First-principles data

| crystal | symmetry | experiment | method | atomic volume [Å³ per atom] |
|---|---|---|---|---|
| C14H18BrNO4S | P21 | - | r²SCAN+rVV10 | 9.7 |
| monoclinic Ba2ZnV2O8 (barium zinc vanadium oxide) | P2_1/c, No. 14 | volume = 15.12 Å³/atom (diffraction) | DFT (r2SCAN) | 15.2 |
| MgCuSn | P-62m | MgCuSn (F-43m): volume = 20.09 Å³/atom (diffraction) | DFT (r2SCAN) | 18.6 |
| RbPtUSe3 | Cmcm | - | r²SCAN+rVV10 | 26.7 |
| LaHfCo10 | Pmmm | - | DFT (r2SCAN) | 13.7 |
| monoclinic AgZnBr3 (silver zinc bromide) | C2/m, No. 12 | - | r²SCAN+rVV10 | 27.5 |
| tetragonal SrRuRhGe2 (strontium ruthenium rhodium germanide) | I-4m2, No. 119 | - | DFT (r2SCAN) | 19.1 |
| Sr4SbAsBr2 | P2/m | - | r²SCAN+rVV10 | 34.4 |
| tetragonal Rh2Pt9Zn intermetallic | P4/mmm, No. 123 | - | DFT (r2SCAN) | 14.9 |
| monoclinic C16H16N2O4Zn | P2/c, No. 13 | - | r²SCAN+rVV10 | 10.2 |
| Ta3Co8Al | P3m1 | - | DFT (r2SCAN) | 12.6 |
| SrAu2GaSn | P4/nmm | - | DFT (r2SCAN) | 23.2 |